Calculated properties

trigonal Sn4Pb2STe5 in P3m1, -3% uniaxial strain parallel to [11-20] | DFT-PBEsol | strain energy 4.338 meV atom⁻¹ | uniaxial tensile stress (negative in compression) -1.417 GPa
Nb3MoN4 in P-6m2, +1.5% biaxial strain in the (0001) plane | rSCAN | average volume per atom 11 Å3/atom
orthorhombic Ba3SnBr2 in Immm | DFT-r2SCAN | near-Fermi-level density of states (DOS, window half-width ≈ 0.2 eV) 0.149 states/eV per atom
rhombohedral ZnIrF6 in R-3 | DFT-HSE06 | calculated VBM–CBM gap 2.1 eV
triclinic PdPtNi2Si4 in P1, 33% unlike-species pairs, P1 ordering | DFT-PBEsol | average volume per atom 13 Å3/atom
NbCrN in P4/nmm, +0.8% biaxial strain in the (100) plane | SOGGA | average volume per atom 11 Å3/atom [expt.: unstrained NbCrN (P4/nmm): volume 11.36 Å³/atom (diffraction)]
monoclinic CuGeF4 in C2/c, using the MnGeF4 cell parameters | PBE0 | magnetic moment per atom 0.2 μB per atom
orthorhombic Mg2PdO3 in Immm | SevenNet-0 (machine-learned potential) | average volume per atom 10 Å3/atom
monoclinic La4SiGeBr4 in P2/m | r²SCAN+D3(BJ) | calculated lowest direct bandgap 0.581 eV
rhombohedral Ti3AlTe6 in R-3 | DFT-r2SCAN | crystallographic density D_x 6.056 g/cc | average nearest-neighbor distance 2.793 Å | lattice parameter a 6.783 Å | length of lattice vector c 19.33 Å | mean bond length between the Al site and its 6 nearest neighbours 2.807 Å
trigonal KMgIrCl6 in P312 | DD-r²SCANH | E_onset (α = 10 μm⁻¹) 5.732 eV | power reflection coefficient at 589 nm 7.192 % | index of refraction at 589 nm 1.733 | imaginary part of the refractive index at 589 nm 0.000 | index of refraction at 193 nm 1.909 | imaginary part of the refractive index at 193 nm 0.002
BeZn3Se2Te2 in Pmm2 | DFT-PBEsol | arithmetic mean of the Voigt and Reuss shear moduli 29.37 GPa | Young's modulus E in the Hill approximation 75.75 GPa | ν (Hill average) 0.289 | longitudinal wave speed c_L in a polycrystal 4.272 km s⁻¹ | v_t (polycrystal) 2.326 km s⁻¹
SnGe12Si in R3m, at 6 GPa | DFT-PBEsol | calculated VBM–CBM gap 0.0 eV
Na2InBiBr6 in R3 | DFT-PBEsol | average volume per atom 33 Å3/atom
triclinic PbNb2O2F8 in P-1 | rev-vdW-DF2 | average volume per atom 18 Å3/atom
shcherbinaite (V2O5), sheared by +4.5% between the [001] and [010] axes | DD-RSH-CAM | calculated VBM–CBM gap 4.3 eV [expt.: unstrained V2O5 (Pmmn): optical gap 2.31 eV (powder, diffuse reflectance)]
tetragonal TaNb9 in P4/mmm, (001)-plane biaxial strain: +2%, cell clamped out of plane | DFT-PBEsol | average in-plane stress (σ_xx + σ_yy)/2 (tensile > 0) 7.342 GPa
rhombohedral Ge2SiC in R-3m | GFN1-xTB (tight binding) | near-Fermi-level density of states (DOS, window half-width ≈ 0.2 eV) 0.513 states/eV per atom
trigonal Mo2SSe3 in P3m1 | rev-vdW-DF2 | heat of formation -0.8 eV/atom
rhombohedral MgPb5Se6 in R32 | DFT-r2SCAN | average volume per atom 34 Å3/atom
tetragonal SrCd4Ge3 in P4/mmm | MACE-MPA-0 (machine-learned potential) | arithmetic mean of the Voigt and Reuss shear moduli 13.22 GPa | Young's modulus E in the Hill approximation 36.01 GPa | second-order elastic constant C11 64.31 GPa | second-order elastic constant C12 25.67 GPa | second-order elastic constant C13 37.83 GPa | second-order elastic constant C33 62.41 GPa
cubic Na2O in Fd-3m, (111)-plane biaxial strain: +2%, cell clamped out of plane | DFT-HSE06 | calculated lowest direct bandgap 2.339 eV | strain energy 3.474 meV atom⁻¹ | average in-plane stress (σ_xx + σ_yy)/2 (tensile > 0) 0.659 GPa
Ca2IrZnO6 in R3 | DFT-PBEsol | heat of formation -1.8 eV/atom
monoclinic C10H8N2S2 in P21/c | HSE06+D3 | calculated VBM–CBM gap 3.8 eV